Computed values

Formula; Symmetry; System; Theory; Remark; Result; expt.
wurtzite copper(I) iodide; P63mc; -; GFN1-xTB (tight binding); -; me* 0.16 m₀; CuI (F-43m): electron mass = 0.33 m_e (from emission band temperature shift, exciton-electron collision emission)
AlB2-type vanadium diboride; P6/mmm; at 5 GPa; PBEsol; -; volume 7.5 A^3/atom; VB2 (P6/mmm) at ambient pressure: volume = 7.93 Å³/atom (295 K, diffraction)
Ba2MgWSe6; Fm-3m; -; AM05; -; E_form -1.00 eV atom⁻¹; -
wurtzite indium antimonide; P63mc; -; LDA; -; calculated bandgap 0.00 eV; InSb (sphalerite, F-43m): band gap = 0.18 eV (at Γ)
LiPd; P-6m2; -; PBEsol; doubtful; resistivity ρ at 300 K 3.6 μΩ cm; -
cubic BaF2; Fm-3m; -1.5% uniaxial strain along [110]; PBEsol; -; me* 0.48 m₀; -
HfPdSi; F-43m; -; PBEsol; without LO-TO splitting; maximum zone-center phonon frequency (no LO-TO splitting) 272 cm^-1; -
cadmium sulfide; P63/mmc; -; PBEsol on HSE06 bands with spin–orbit coupling; -; "directionally averaged electron mobility at room temperature 456.1 cm2/V·s; ab-plane electron mobility μe at room temperature 462.7 cm2/V·s; mobility of electrons parallel to the c axis at room temperature 443.0 cm2/V·s; isotropically averaged hole mobility (T = 300 K) 17.35 cm2/V·s; μh (⊥ c, 300 K) 20.08 cm2/V·s; out-of-plane (c-axis) hole mobility at room temperature 11.90 cm2/V·s"; "CdS (P63mc): electron mobility = 250 cm²/(V s) (295 K), electron mobility = 265 cm²/(V s) (in the basal plane, 295 K, drift mobility, time of flight), electron mobility = 0.035 m²/(V s), hole mobility = 0.005 m²/(V s) (300 K, pure), hole mobility = 15 cm²/(V s) (in the basal plane, 295 K, drift mobility, time of flight); CdS (hexagonal, P63mc): hole mobility = 50 cm²/(V s) (300 K, highest reported)"
B2 RuTi; Pm-3m; -; PW91; -; "electronic density of states near the Fermi level (within about 0.2 eV) 0.264 states/eV per atom; ⟨vF⟩ 7.122 10⁵ m/s; free-carrier plasma energy averaged over all directions 4.784 eV; direction-averaged ρλ 15.05 10⁻¹⁶ Ω m²"; -
2H-SiC; P63mc; -; GFN1-xTB (tight binding); without LO-TO splitting; maximum zone-center phonon frequency (no LO-TO splitting) 712 cm^-1; SiC (3-layer polytype, F-43m): highest zone-centre phonon = 795 cm⁻¹ (Raman)
hexagonal lanthanum oxide; -; -0.5% axial strain in the [11-20] direction; PBEsol; -; "energy relative to the unstrained structure 0.129 meV/atom; applied uniaxial stress (σ > 0 for tension) -0.472 GPa"; -
anatase (titanium dioxide); -; (110)-plane biaxial strain: +4.5%; Buckingham (force field); -; volume 11.8 A^3/atom; unstrained TiO2 (I41/amd): volume = 11.37 Å³/atom (298 K, diffraction)